Benchmark for Sr10Al2ClF25 (Fd-3m)

Volume
- calculated, r2SCAN meta-GGA: 14.46 Å³/atom
- experiment: 14.57 Å³/atom (diffraction)